HSE06 run on La2InN (P63/mmc) finished: theoretical bandgap energy = 0.00 eV
r2SCAN+rVV10 run on K3(SH)S (011) surface (P21/c) finished: surface energy σ = 0.23 J/m²
a Pourbaix diagram (r2SCAN, with tabulated energies of ions and oxides) run on La2MgRuO6 (R-3), pH: 7 finished: Pourbaix decomposition energy at pH 7 and 1.23 V = 0.21 eV per atom, mole fraction of constituent elements other than O and H leached or evolved as gas at 1.23 V, pH 7 = 75 %, volume of oxygen-bearing solid decomposition products relative to the original volume at 1.23 V and pH 7 = 0.3
r2SCAN+rVV10 run on calcium acetylide (CaC2) (I4/mmm), (110) surface finished: electron affinity (semilocal DFT) = 3.62 eV, ionization potential (semilocal DFT) = 5.17 eV
r²SCAN run on Ga2Hf5N3 (01-12) surface (R-3m) finished: CO adsorption energy (r2SCAN) = -1.871 eV
r²SCAN run on AgMg2AlS4 (Pmn21) finished: bulk modulus B = 64 GPa
GW (G0W0@HSE06) run on Ag2SnSeS2 (Imm2), start: HSE06 finished: theoretical bandgap energy = 0.73 eV
r2SCAN+U run on AgFe2Mo3O12 (P-1) finished: surface oxygen vacancy formation energy = 3.66 eV
r2SCAN+rVV10 run on Ruddlesden-Popper Ba2PbO4 (I4/mmm) finished: bulk modulus B = 102 GPa
r²SCAN run on CrHf15O32 (1-11) surface (P1) (remark: may be polar) finished: surface energy σ = 1.54 J/m²
r²SCAN run on NaZnP (P63/mmc) finished: mean atomic volume = 19.9 Å3/atom
r²SCAN run on Hf2Ti3N4 (P-3m1), (10-13) surface (remark: on (10−13), with the saddle 0.53 eV below the gas) finished: activation barrier Ea for dissociative adsorption of H2O(g) calculated with the r2SCAN functional = 0.00 eV
r²SCAN run on LaNi2Rh3 (21-32) surface (P6/mmm), nonmagnetic calculation finished: workfunction = 3.98 eV
r²SCAN run on Ba2HgO2Cl2 (C2/m) finished: energy of the next band above the CBM at the same k-point, relative to the CBM = 1.26 eV, minimum VB1–VB2 splitting over states near the VBM = 0.00 eV, hole effective mass in the lightest direction = 2.10 m0, largest principal effective mass of holes = 28.77 m0, energy separation between the VBM and the opposite-spin valence band edge = 0.00 eV, energy separation between the highest and second-highest valence bands at the VBM k-point = 0.08 eV
r2SCAN+rVV10 run on Y4BS3 (Cmmm) finished: heat of formation = -1.91 eV per atom
HSE06 run on ZnAlAsS (Pmn21) finished: total magnetic moment per atom = 0.00 Bohr magnetons per atom
r2SCAN+rVV10 run on Er2AsCl2 (P-3m1) finished: bulk modulus B = 36 GPa
the study of a defect (r2SCAN, against HSE06's band edges) run on InAlN2 (Pna21), Pd on In's site finished: defect formation energy E_f (EF at midgap, most favorable chemical potentials) = 5.37 eV, mid-gap defect formation energy minimised over sites and allowed chemical potentials = 5.37 eV
RPA, on RPBE's structures run on PtTe (0001) surface (R-3m) finished: adsorption energy ΔE_ads of H at the random-phase approximation (RPA) level = 0.45 eV
r2SCAN+rVV10 run on Cd2Tl5 (I4/mmm) finished: total magnetic moment per atom = 0.00 Bohr magnetons per atom
r2SCAN+rVV10 run on MnCu8 (I4/mmm) finished: bulk modulus B = 158 GPa
HSE06, as a correction to r2SCAN+rVV10 run on Cu2Ga2Te3Se (11-1) surface (C2) finished: ionization energy (HSE06) = 5.24 eV, HSE06 electron affinity of the most stable surface = 3.73 eV
r²SCAN run on Zn5Se4S (R3m) finished: theoretical bandgap energy = 1.88 eV [observed: ZnS0.2Se0.8 (P63mc): band gap = 2.84 eV (nanostructure, UV-vis absorption edge)]
HSE06 run on YVO3 (Pnma) finished: heat of formation = -3.28 eV per atom